Calculated properties

Sr3Ca5As4 (C2) / HSE06 / mean atomic volume: 30.0 A^3/atom
K2AgIrCl6 (P-3m1) / HSE06 / mean atomic volume: 29.0 A^3/atom
In2AlSb3 (Cmc21) / r2SCAN / mean atomic volume: 33.1 A^3/atom
Nb4AlSnC2 (P-6m2) / PBEsol / mean atomic volume: 14.9 A^3/atom
ZnTlInSnP4 (I-4) / r2SCAN / mean atomic volume: 24.6 A^3/atom
NiMoP2 (P63/mmc) / optB88-vdW / mean atomic volume: 13.9 A^3/atom
Ga4In2PSb5 (P3m1), -2.4% biaxial strain in the (11-20) plane / MACE-MPA-0 (machine-learned potential) / mean atomic volume: 29.4 A^3/atom
GaAl2BN4 (P3m1) / PBEsol / mean atomic volume: 9.6 A^3/atom
Sc8Li3Mg (Cm) / r²SCAN+D3(BJ) / mean atomic volume: 22.4 A^3/atom
ordered BaS0.5Se0.5 (R-3m) / PBEsol / mean atomic volume: 33.4 A^3/atom
TiSnS4 (P3m1), -3% biaxial strain in the (0001) plane / LDA / mean atomic volume: 19.2 A^3/atom
CuAlSeS (Pm) / r²SCAN+D4 / mean atomic volume: 23.8 A^3/atom
ZrPt2Ga (P63/mmc) / PET-MAD-S 1.6 (machine-learned potential) / mean atomic volume: 17.3 A^3/atom
ordered PbSe0.75Te0.25 (C2/m) / HSE06 / mean atomic volume: 30.6 A^3/atom
VRu5 (Cmmm) / MACE-MPA-0 (machine-learned potential) / mean atomic volume: 13.9 A^3/atom
LiGeP (R3m) / r²SCAN+rVV10 / mean atomic volume: 18.5 A^3/atom
CdV2Te4 (C2/m) / vdW-DF2 / mean atomic volume: 29.8 A^3/atom
SnGe4SSe4 (R3m) / SG4 (remark: doubtful: it relaxed to a cell whose proportions differ from the given one's by over 8%) / mean atomic volume: 21.8 A^3/atom
Ta2Se (P4/nmm), -2.4% uniaxial strain along [110] / rVV10 / mean atomic volume: 19.6 A^3/atom [measured: unstrained Ta2Se (P4/nmm): volume 18.67 Å³/atom (diffraction)]
RhRu (Pm-3m) / r2SCAN / mean atomic volume: 14.4 A^3/atom
half-Heusler VFeSb / PBEsol / mean atomic volume: 15.6 A^3/atom
Ag2GeTe2S (Cmc21), at 2 GPa / r2SCAN / mean atomic volume: 26.9 A^3/atom
Al3InGa2As2P4 (C2) / PBEsol / mean atomic volume: 21.9 A^3/atom
Hf3Te (Pm-3n) / PET-OMAD-S (machine-learned potential) / mean atomic volume: 20.8 A^3/atom
BaPdZn2 (R3m) / HSE06 / mean atomic volume: 25.0 A^3/atom
Rh3Sn (I4/mmm) / WC / mean atomic volume: 15.1 A^3/atom
Fe7Al2 (P-3m1) / SCAN+rVV10 / mean atomic volume: 11.8 A^3/atom
CsRbPdCl4 (Pmmm) / N12 / mean atomic volume: 35.7 A^3/atom
LiBeAs (P4/nmm), -1.5% biaxial strain in the (100) plane / LDA / mean atomic volume: 13.3 A^3/atom [measured: unstrained LiBeAs (P4/nmm): volume 14.57 Å³/atom (diffraction)]
Ir2TiAl4 (R-3m) / r2SCAN / mean atomic volume: 15.3 A^3/atom
Rb3K3TeS2Se3 (R3), +1.5% uniaxial strain along [1-100] / HSE06 / mean atomic volume: 38.0 A^3/atom
CrMoSi4C6 (P3m1) / PBEsol / mean atomic volume: 10.8 A^3/atom